First-principles data

Calculations on H₄N₁₂P₆Pb (space group Fmm2) with r2SCAN shifted to the HSE06 gap yield a refractive index at long wavelengths of 1.99, an electronic permittivity of 3.97, a refractive index at 589 nm of 2.03, a birefringence at long wavelengths of 0.014, a birefringence at 589 nm of 0.016 and a Abbe number of 37. Calculations on CaCl₆LaRb (space group P3̄1c) with r2SCAN+rVV10 shifted to the HSE06 gap yield a refractive index at long wavelengths of 1.60, an electronic permittivity of 2.57, a refractive index at 589 nm of 1.62, a birefringence at long wavelengths of 0.020, a birefringence at 589 nm of 0.021 and a Abbe number of 48. Calculations on CsMg(NH)(NH2) (space group Pnma) with HSE06 yield a computed least direct gap of 3.06 eV and a computed band gap with spin-orbit coupling of 3.06 eV. Calculations on dicesium hexachloroplutonate (space group Fm3̄m) with r2SCAN+U yield a volume of 33.9 Å³ per atom. In experiments on Cs2PuCl6 (P-3m1), the volume is 32.26 Å³/atom (diffraction). Calculations on YZr₃ (space group Cmcm) with r2SCAN yield a states at the Fermi level per eV per atom of its element (Y 4d) of 0.47 and a states at the Fermi level per eV per atom of its element (Zr 4d) of 0.60. Calculations on Ca₂GaGe₃Ir₄ (space group P4̄m2) with r2SCAN yield a mean Bader basin volume (Ca) of 13.0 Å³, a mean Bader basin volume (Ir) of 23.5 Å³, a mean Bader basin volume (Ga) of 13.5 Å³ and a mean Bader basin volume (Ge) of 15.2 Å³. With r2SCAN+rVV10, we obtain for RhSe₆Ta₂ (space group C2/m) an absorption of a small sphere in water (400 to 700 nm) of 8.1 μm²/μm³ and an absorption of a small sphere in water (700 to 1350 nm) of 5.1 μm²/μm³. With r2SCAN, we obtain for MgSn₃Sr₃ (space group C2/m) a shear modulus of 26.3 GPa, a Young's modulus of 63.8 GPa, a Poisson ratio of 0.21, a density of 4.66 g/cm³, a hydrostatic bulk modulus of 36.6 GPa and a universal anisotropy index of 0.17. With r2SCAN+rVV10, we obtain for Sb₃SeY₄ (space group Cmmm) a states at Fermi level with spin-orbit coupling of 0.23 per eV per atom. Calculations on BaAg2SiSe4 (space group I222) with r2SCAN+rVV10 yield a hole mass (along a) of 0.31 m_e, a hole mass (along b) of 0.34 m_e and a hole mass (along c) of 0.56 m_e. With r2SCAN+rVV10, we obtain for Ni₂RhTe₆ (space group P3̄1m) an elastic constant (C11) of 135 GPa, an elastic constant (C12) of 55.2 GPa, an elastic constant (C13) of 28.3 GPa, an elastic constant (C33) of 52.2 GPa, an elastic constant (C44) of 16.5 GPa and an elastic constant (C15) of 6.2 GPa. Calculations on PtRhSb₂ (space group P3̄m1) with r2SCAN yield a shear modulus of 46.7 GPa, a Young's modulus of 127 GPa, a Poisson ratio of 0.36, a density of 11.3 g/cm³, a hydrostatic bulk modulus of 148 GPa and a universal anisotropy index of 0.41. Calculations on AlAuPtTi (space group F4̄3m) with r2SCAN yield an absorption of a small sphere in water (400 to 700 nm) of 14 μm²/μm³ and an absorption of a small sphere in water (700 to 1350 nm) of 7.0 μm²/μm³. Calculations on BrCsN (space group P3̄m1) with r2SCAN+rVV10 yield a mean Bader charge (Cs) of 0.85 e, a mean Bader charge (N) of -0.02 e and a mean Bader charge (Br) of -0.82 e. Calculations on MnIn(BO3)2 (space group P-1) with r2SCAN+U yield an elastic constant (C11) of 394 GPa, an elastic constant (C12) of 134 GPa, an elastic constant (C13) of 113 GPa, an elastic constant (C22) of 291 GPa, an elastic constant (C23) of 97.1 GPa and an elastic constant (C33) of 204 GPa. Calculations on La2Mg4IrAg (space group Amm2) with r2SCAN yield a shear modulus of 20.4 GPa, a Young's modulus of 54.6 GPa, a Poisson ratio of 0.34, a density of 5.83 g/cm³, a hydrostatic bulk modulus of 55.9 GPa and a universal anisotropy index of 3.8. With r2SCAN, we obtain for Ga₆PaPu (space group P6̄m2) a magnetic moment of 0.57 μB per atom. Calculations on C₁₂H₈CdCl₂N₂ (space group C2/c) with r2SCAN+rVV10 yield a field gradient Vzz (Cl) of -6.60 ×10²¹ V/m², a field gradient's asymmetry (Cl) of 0.74, a quadrupole coupling size (Cl) of 13.0 MHz and a highest NQR line (Cl) of 7.08 MHz. Calculations on Ca₃N₄Pa (space group P2/c) with r2SCAN yield a states at Fermi level with spin-orbit coupling of 0.38 per eV per atom. Calculations on CrCuF₅ (space group C2/m) with r2SCAN+U yield a gap slope with pressure of -4.8 meV/GPa, a computed gap slope with log volume of 0.33 eV, a computed least direct gap slope with log volume of 0.29 eV, a log moment slope with log volume of 0.07 and a hydrostatic bulk modulus of 69.2 GPa. Calculations on Co₂IrZr₂ (space group Immm) with r2SCAN yield an elastic constant (C11) of 262 GPa, an elastic constant (C12) of 157 GPa, an elastic constant (C13) of 132 GPa, an elastic constant (C22) of 299 GPa, an elastic constant (C23) of 142 GPa and an elastic constant (C33) of 232 GPa. With r2SCAN+rVV10 shifted to the HSE06 gap, we obtain for defect chalcopyrite Al₂CdTe₄ a refractive index at 589 nm (across c) of 2.95 and a refractive index at 589 nm (along c) of 2.94. With r2SCAN, we obtain for Au₄InPd₄ (space group I4/mmm) an interband ε2 (0.5 eV) of 13, an interband ε2 (0.75 eV) of 13, an interband ε2 (1 eV) of 21, an interband ε2 (1.25 eV) of 19, an interband ε2 (1.5 eV) of 16 and an interband ε2 (2 eV) of 12. Calculations on Ba₆Rh₂Te (space group P3̄1m) with r2SCAN yield an electrons per atom (filled shells, Ba 5p) of 6.0, a band centre from the Fermi level (filled shells, Ba 5p) of -14.16 eV, an electrons per atom (filled shells, Rh 4d) of 9.1, a band centre from the Fermi level (filled shells, Rh 4d) of -1.65 eV, an electrons per atom (filled shells, Te 5s) of 1.9 and a band centre from the Fermi level (filled shells, Te 5s) of -11.18 eV.